Formula; Symmetry; System; observed; Functional; Remark; Result
hexagonal BPt2; P63/mmc, #194; -; -; HISS+SOC; -; calculated electronic band gap 0.00 eV
rhombohedral Al2Cd3Se6; R3, #146; -; -; SevenNet-0 (machine-learned potential); -; E_f -0.71 eV/atom
monoclinic Ca2N4SnZr; P2/m, #10; under 4 GPa; -; DFT-PBEsol; -; frequency of the lowest Γ-point optical mode (negative values denote imaginary frequencies) 103.8 cm⁻¹
trigonal BrI2Rb3; P-3m1, #164; -; -; SevenNet-l3i5 (machine-learned potential); -; "Hill shear modulus 3.40 GPa; Hill-averaged Young's modulus 9.19 GPa; single-crystal elastic constant C11 14.09 GPa; single-crystal elastic constant C12 6.44 GPa; single-crystal elastic constant C13 9.43 GPa; single-crystal elastic constant C33 13.16 GPa"
tetragonal Al3Os4Si; P4/mmm, #123; -; -; hybrid DFT (HSE06); -; E_f -0.50 eV/atom
orthorhombic CuIr2Rh2RuW2; C222, #21; -; -; hybrid DFT (HSE06); -; atomic volume 13.9 Å^3/atom
hexagonal AgAuCs2Te2; P-6m2, #187; -; -; BEEF-vdW; -; B_0 21 GPa
monoclinic HfMg3O8Zn3; C2/m, #12; -; -; DFT (r2SCAN); -; E_f -2.44 eV/atom
wolframite-type MoNiO4; -; -; MoNiO4 (C2/m): ordered moment 1.45 μB (for Ni, 1.5 K, neutron powder diffraction); TASK; not the ground state; max. atomic spin moment m_s 1.692 μ_B
monoclinic Ag3Si; C2/m, #12; -; -; DFT-PBEsol; -; "DOS near E_F (about ±0.4 eV) 0.329 states/eV per atom; highest Gamma-point phonon wavenumber of the calculated cell 247.7 cm⁻¹"
TiMoRu3Ni3; P4mm; -; -; DFT-PBEsol; doubtful: the k-mesh, or the interpolation on it, may be too coarse; electron-phonon coupling parameter 0.380
orthorhombic InMg2Zn; Cmmm, #65; same cell size and shape as Mg2AuIn; -; hybrid DFT (HSE06); -; calculated electronic band gap 0.00 eV
tetragonal CuNbNi2; P4/mmm, #123; same cell size and shape as NbIr2Cu; -; DFT (r2SCAN); -; net magnetic moment μ 0.50 μ_B/atom
L10 FePt; P4/mmm; -; volume 13.70 Å³/atom (diffraction); PET-OMat-S (machine-learned potential); -; atomic volume 14.0 Å^3/atom
cooperite (PtS); -; under 3 GPa; PtS (P42/mmc) at ambient pressure: volume 18.36 Å³/atom (diffraction); HSEsol; -; atomic volume 17.8 Å^3/atom
cubic ordered Al0.5Ga0.5Co; Fm-3m, #225; -; -; HISS; -; calculated electronic band gap 0.00 eV